BEEF-vdW run on L10 NiPt (P4/mmm) finished: density of states N(E) averaged over approximately EF ± 0.4 eV = 1.423 states/eV per atom, spin polarization around the Fermi energy = -37.04 %, maximum spin magnetic moment on a single atom = 0.701 μB; vs expt.: Ni0.5Pt0.5 (alloy, Fm-3m): ordered moment 0.28 μB (for Ni, magnetic diffuse neutron scattering)
DFT-PBEsol run on Ti₃Cu₆Al (Amm2), Co_Cu center (site 6 of 6), 8.33% Co finished: density of states N(E) averaged over approximately EF ± 0.4 eV = 0.684 states/eV per atom, net spin magnetisation per cell = 0.002 μB, maximum spin magnetic moment on a single atom = 0.002 μB
BEEF-vdW run on Pd₉Sn₂Bi (P4/mmm), Al_Sn center, 1 in 4 (remark: doubtful: the average over energy may be far from the value at the Fermi level itself, and can even change the other way) finished: density of states N(E) averaged over approximately EF ± 0.4 eV = 0.325 states/eV per atom
DFT-r2SCAN run on TiMnFe4 (F-43m), neutral Fe vacancy, 24-atom cell (remark: doubtful) finished: density of states N(E) averaged over approximately EF ± 0.4 eV = 0.641 states/eV per atom, spin polarization around the Fermi energy = -34.91 %, net spin magnetisation per cell = 45.6 μB, maximum spin magnetic moment on a single atom = 3.699 μB
DFT-PBEsol run on Ti₅Al₂C₃ MAX phase finished: density of states N(E) averaged over approximately EF ± 0.4 eV = 0.351 states/eV per atom
DFT-HSE06 run on WAs2 (C2/m), neutral W interstitial, 36-atom cell finished: density of states N(E) averaged over approximately EF ± 0.4 eV = 0.299 states/eV per atom
DFT-PBEsol run on Y₃Cu₉Al₂ (C2/m), V_Cu⁰ center (6-fold site), 28-atom cell finished: density of states N(E) averaged over approximately EF ± 0.4 eV = 0.528 states/eV per atom
DFT-PBEsol run on Sn3CuO4, As substituting for O (next to 1 Cu) in a sheet, 6.25% As finished: density of states N(E) averaged over approximately EF ± 0.4 eV = 0.248 states/eV per atom
r²SCAN-L run on MgNi₆Ga₈ (R-3) finished: density of states N(E) averaged over approximately EF ± 0.4 eV = 0.334 states/eV per atom
DFT-HSE06 run on FeRhAs₂ (Pmn2₁) finished: density of states N(E) averaged over approximately EF ± 0.4 eV = 0.211 states/eV per atom
DFT-PBEsol run on CaPtIn₅ (P4/mmm), Cd_In center (11-fold site), 1 in 20 finished: density of states N(E) averaged over approximately EF ± 0.4 eV = 0.330 states/eV per atom
DFT-r2SCAN run on HfZrN2 (P-6m2), neutral N vacancy, 48-atom cell finished: density of states N(E) averaged over approximately EF ± 0.4 eV = 0.272 states/eV per atom
DFT-HSE06 run on Sr₂AuZn₃ (Fmmm), V_Zn⁰ center (site 1 of 2), 36-atom cell finished: density of states N(E) averaged over approximately EF ± 0.4 eV = 0.522 states/eV per atom
DFT-PBEsol run on Mg3Hf2 (R-3m), W substituting for Hf, 1 in 14 finished: density of states N(E) averaged over approximately EF ± 0.4 eV = 0.671 states/eV per atom
DFT-r2SCAN run on delta-Al₃Ni₂ finished: density of states N(E) averaged over approximately EF ± 0.4 eV = 0.268 states/eV per atom
DFT (LDA) run on LaYNi₄Ga₂ (P-6m2) finished: density of states N(E) averaged over approximately EF ± 0.4 eV = 0.664 states/eV per atom
r²SCAN+SOC run on h-ScRuSi finished: density of states N(E) averaged over approximately EF ± 0.4 eV = 0.248 states/eV per atom
DFT-r2SCAN run on Ti₂Pd₃ (C2/m), Cd_Ti center, 1 in 12 finished: density of states N(E) averaged over approximately EF ± 0.4 eV = 0.703 states/eV per atom
DFT-r2SCAN run on NbMoW6 (Pmmm) finished: density of states N(E) averaged over approximately EF ± 0.4 eV = 0.412 states/eV per atom
TM run on Ta5Nb2C7 (R-3m) finished: density of states N(E) averaged over approximately EF ± 0.4 eV = 0.322 states/eV per atom
BEEF-vdW run on Hf₅C₄N (C2/m), N_C⁰ center (site 2 of 2), 30-atom cell finished: density of states N(E) averaged over approximately EF ± 0.4 eV = 0.178 states/eV per atom
HSEsol run on Ti₈Al₂CN₃O₂ (Cm) finished: density of states N(E) averaged over approximately EF ± 0.4 eV = 0.306 states/eV per atom
DFT-r2SCAN run on ZrAgZn₂ (P4/mmm), Cu_Zn center, 1 in 16 finished: density of states N(E) averaged over approximately EF ± 0.4 eV = 0.538 states/eV per atom
DFT-HSE06 run on V3Ga2N (P4132), F substituting for N, 1 in 4 finished: density of states N(E) averaged over approximately EF ± 0.4 eV = 0.391 states/eV per atom
OFR2 run on Nb₂CrMo₃ (R-3m) finished: density of states N(E) averaged over approximately EF ± 0.4 eV = 1.072 states/eV per atom, enthalpy of mixing ΔH_mix from the Fd-3m end members NbCr₂ and NbMo₂ = 18.53 meV per atom
DFT-r2SCAN run on D88 Ti₅Si₃, Sb_Ti center (15-fold site), 1 in 20 finished: density of states N(E) averaged over approximately EF ± 0.4 eV = 0.709 states/eV per atom
DFT-HSE06 run on Hf₃Zr₃VBi₂ (P31m), Ta_Zr center, 1 in 9 (remark: doubtful: the cells may differ in a second way, such as a distortion that only some of them made, so their differences needn't come from the stated change) finished: density of states N(E) averaged over approximately EF ± 0.4 eV = 0.512 states/eV per atom
r²SCAN-L run on Y₂NiSi₃ (P6/mmm), Bᵢ⁰ center, 24-atom cell finished: density of states N(E) averaged over approximately EF ± 0.4 eV = 0.353 states/eV per atom
DFT-r2SCAN run on Ta₂Co (I4/mcm), Sb_Ta center, 1 in 16 finished: density of states N(E) averaged over approximately EF ± 0.4 eV = 0.881 states/eV per atom
optB88-vdW run on Pt₂Cu₄Al₉ (R3) finished: density of states N(E) averaged over approximately EF ± 0.4 eV = 0.232 states/eV per atom
BEEF-vdW run on 2H-NbSe₂ (P6₃/mmc) finished: density of states N(E) averaged over approximately EF ± 0.4 eV = 0.741 states/eV per atom
DFT-HSE06 run on Ta₇Mo (P4/mmm) finished: density of states N(E) averaged over approximately EF ± 0.4 eV = 0.991 states/eV per atom